Simulation summary

1. VSnSe4 (P-3m1, No. 164), (0001) plane strained biaxially by +2.25%: LDA net moment 0.19 μB/atom
2. TiTa2N3 (I4/mmm): rSCAN volume 10.3 Å³/atom
3. WCrO4 (Cmmm, No. 65): PBE longest distance from O to its first shell of neighbours 2.017 Å
4. MgH4ZnO4 (P2/m): PBE+D4 computed smallest direct gap 3.023 eV
5. hcp Cu (P63/mmc, No. 194), (10-10) plane strained biaxially by +2.25%: GFN1-xTB (tight binding) volume 14.3 Å³/atom; vs measured: unstrained Cu (Fm-3m): volume = 11.81 Å³/atom (diffraction)
6. NaLiTa2O6 (R3): r²SCAN computed smallest direct gap 3.800 eV
7. ZrNbF6 (Fm-3m, No. 225), (111) plane strained biaxially by -1%: PBE density of states within about 0.2 eV of the Fermi level 1.084 states/eV per atom, energy relative to the unstrained cell 0.313 meV/atom, mean in-plane stress, positive in tension -0.226 GPa
8. perovskite KMgF3 (Pm-3m): PBE computed band gap 6.97 eV
9. MgSiNSb (P3m1, No. 156): RPBE (remark: doubtful: the gap is so narrow that the bands may be inverted) hole mass (harmonic mean over directions) 0.208 m_e
10. AuAlTeSe (P4/nmm, No. 129), (001) plane strained biaxially by -0.5%: rev-vdW-DF2 strain normal to the (001) plane 0.748 %
11. Hf2ZrVO8 (Cmmm, No. 65): WC net moment 0.08 μB/atom
12. GeSi7 (R3m, No. 160): GFN1-xTB (tight binding) hole mass (harmonic mean over directions) 0.287 m_e
13. Fe3Co2Ni7 (Pmmm, No. 47), (001) plane strained biaxially by -1%: EAM (force field) energy relative to the unstrained cell 1.056 meV/atom, mean in-plane stress, positive in tension -1.588 GPa
14. ZrFe2C (Fm-3m, No. 225): PBE (remark: doubtful: it includes the strain energy of another functional's geometry) energy of formation 0.88 eV/atom
15. Fe4As (Pm-3m, No. 221): PET-OMat-S (machine-learned potential) (remark: doubtful: the cell is unstable against strain in DFT) elastic constant C11 237.9 GPa, elastic constant C12 23.10 GPa, elastic constant C44 -28.47 GPa
16. cubic BaSnO3 (Pm-3m, No. 221): PBE energy of formation -2.13 eV/atom
17. Sr2PbTiO6 (P4mm, No. 99), under +1.5% shear between [110] and [001]: PBE computed band gap 0.59 eV
18. InAlN2 (P3m1, No. 156): GW (G0W0@PBE) computed smallest direct gap 1.705 eV; vs measured: Al0.5In0.5N (alloy, wurtzite, P63mc): optical gap = 2.56 eV (film, sputtered on sapphire, degenerate n-type 10^20-10^21 cm-3, Burstein-Moss shifted)
19. In2S3 (R-3, No. 148): r²SCAN volume 23.1 Å³/atom; vs measured: In2S3 (R-3c): volume = 21.83 Å³/atom (diffraction)
20. Nd2CuO4 (I4/mmm): PBE largest spin moment on one atom 2.885 μB; vs measured: ordered moment = 1.3 μB (for Nd, roughly, at 0.4 K, by neutron scattering, on a single crystal)
21. Na6O2BrI (P4/mmm, No. 123): HSE06@PBE computed smallest direct gap 3.385 eV
22. InGaAlP3 (P3m1, No. 156): GW (G0W0@PBE) computed smallest direct gap 1.786 eV
23. Y2PdInSn4 (P4/mmm): PET-OMat-S (machine-learned potential) lowest optical phonon at the zone centre (negative if imaginary) 46.39 cm⁻¹
24. Ga4Al3P7 (R3m, No. 160), R3m-ordered, unlike-pair fraction 43%: PET-OMAD-S (machine-learned potential) volume 20.3 Å³/atom
25. In4NPAs2 (Pm, No. 6), ε_[010] = -2.4%, uniaxial: GFN1-xTB (tight binding) volume 24.1 Å³/atom
26. L12 TaIr3 (Pm-3m), +2.25% biaxial strain in the (001) plane: CHGNet 0.3.0 (machine-learned potential) volume 15.3 Å³/atom; vs measured: unstrained TaIr3 (Pm-3m): volume = 14.67 Å³/atom (diffraction)
27. anatase-type SnO2: PBE (remark: doubtful: it includes the strain energy of another functional's geometry) energy relative to the C2221 structure -294.6 meV/atom
28. MnBi2Se4 (C2/m, No. 12): PET-OMat-S (machine-learned potential) volume 27.6 Å³/atom
29. ZnSiN2 (P3m1, No. 156), (0001) plane strained biaxially by -1.2%: AM05 energy relative to the unstrained cell 4.354 meV/atom, mean in-plane stress, positive in tension -5.012 GPa
30. MgGeO3 (C2/m, No. 12): GW (G0W0@PBE) computed band gap 4.98 eV; vs measured: MgGeO3 (Pbca): optical gap = 5.68 eV (polycrystal, 295 K, diffuse reflectance)
31. cubic BaTiO3 (Pm-3m): PBE+U volume 13.3 Å³/atom; vs measured: volume = 12.89 Å³/atom (diffraction)
32. InGaAl2As3Sb (P21, No. 4), at 4.5 GPa: PBEsol lattice constant a 5.769 Å, lattice constant b 5.758 Å, lattice constant c 11.53 Å, density 5.075 g/cm³, mean distance to the nearest neighbour 2.452 Å, shortest distance from Al to its first shell of neighbours 2.404 Å